First-principles data

compound  space group  method  result  measured
Mg2AlGe2P5  C2221  r2SCAN's harmonic phonons  band gap shift due to zero-point motion in a fixed cell, with phonons from r2SCAN -92 meV; phonon-induced bandgap shift ΔEg at T = 300 K (r2SCAN phonons, no thermal expansion) -159 meV  -
Mg9MnO10  Cmmm  r2SCAN  magnetization M 0.00 μB/atom  -
Sm3Sc(HO2)(SeO4)4(OH)3·4H2O  P1  r2SCAN+rVV10  compression modulus 50 GPa  -
CaZnPbAs2  P-3m1  HSE06  computed energy band gap 0.49 eV  -
rutile GeO2  P42/mnm  HSE06  ΔHf -1.70 eV atom⁻¹  formation enthalpy -580.1 kJ/mol (298.15 K)
TlMo3Te3  P63/m  r2SCAN+rVV10  magnetization M 0.00 μB/atom  -
Na2CaPd2  Immm  r2SCAN  magnetization M 0.00 μB/atom  -
K3Cu3As2S6  R32  HSE06  computed minimum direct band gap 2.98 eV; calculated density 2.24 g/cm3; E_hull (compound itself excluded from the hull) 109 meV atom⁻¹  -